{"formula": "MgSiSe3", "sg": "Cm", "case": "at 1.5 GPa", "xc": "optB86b-vdW", "calculated energy gap [eV]": 0.83}
{"formula": "zircon-type ZrSiO4", "xc": "DFT-HSE06", "calculated energy gap [eV]": 6.55, "experiment": "band gap 6.5 eV (body-centred tetragonal, approximate)"}
{"formula": "anti-CdCl2-type Cs2O", "xc": "HSE06@PBE", "calculated energy gap [eV]": 2.29, "experiment": "band gap 2.0 eV"}
{"formula": "tetragonal VAlO4", "sg": "#119", "xc": "PBE0", "calculated energy gap [eV]": 2.30}
{"formula": "monoclinic V3MoO8", "sg": "#12", "case": "-0.75% biaxial strain parallel to (001)", "xc": "DFT-PBEsol", "calculated energy gap [eV]": 0.00}
{"formula": "orthorhombic VTiGe2", "sg": "#25", "xc": "RPBE", "calculated energy gap [eV]": 0.00}
{"formula": "monoclinic CoGe", "case": "strained +1.5% in shear between [010] and [100]", "xc": "DFT-r2SCAN", "calculated energy gap [eV]": 0.00, "experiment": "unstrained CoGe (P213): band gap 0 eV (metallic, no gap)"}
{"formula": "SnSb2Te4", "case": "nanosheet", "xc": "DFT-PBEsol", "calculated energy gap [eV]": 0.56}
{"formula": "defect chalcopyrite Ga2CdSe4", "xc": "DFT-r2SCAN", "calculated energy gap [eV]": 1.93, "experiment": "band gap 2.43 eV (single crystal, photoelectric measurements)"}
{"formula": "hexagonal ordered Ta0.5Nb0.5C", "sg": "#174", "case": "uniaxial ε_[0001] = +2.25%, ε_⊥ = 0", "xc": "DFT-PBEsol", "calculated energy gap [eV]": 0.00}
{"formula": "rhombohedral CoFe4", "sg": "#166", "case": "-2.4% biaxial strain parallel to (0001)", "xc": "DFT-PBEsol", "remark": "doubtful", "calculated energy gap [eV]": 0.00}
{"formula": "hexagonal ordered Si0.5Sn0.5", "sg": "#186", "xc": "DFT-PBE", "remark": "doubtful: the gap is so narrow that the bands may be crossed or inverted", "calculated energy gap [eV]": 0.12}
{"formula": "rhombohedral ordered In0.75Al0.25N", "sg": "#160", "case": "+1.6% biaxial strain parallel to (0001)", "xc": "HSE03", "calculated energy gap [eV]": 0.77}
{"formula": "orthorhombic CuCo2Ru", "sg": "#44", "xc": "DFT-PBE", "calculated energy gap [eV]": 0.00}
{"formula": "HfZr3Si4", "sg": "Pmmn", "case": "on the lattice of HfTi3Si4", "xc": "optB88-vdW", "calculated energy gap [eV]": 0.00}
{"formula": "BaTiO3", "sg": "Pm-3m", "case": "on the lattice of SrTiO3", "xc": "DFT-r2SCAN", "calculated energy gap [eV]": 2.31, "experiment": "unstrained BaTiO3 (Pm-3m): band gap 3.41 eV (thermal gap from high-temperature equilibrium conductivity (above 600 C), conductivity minimum vs PO2)"}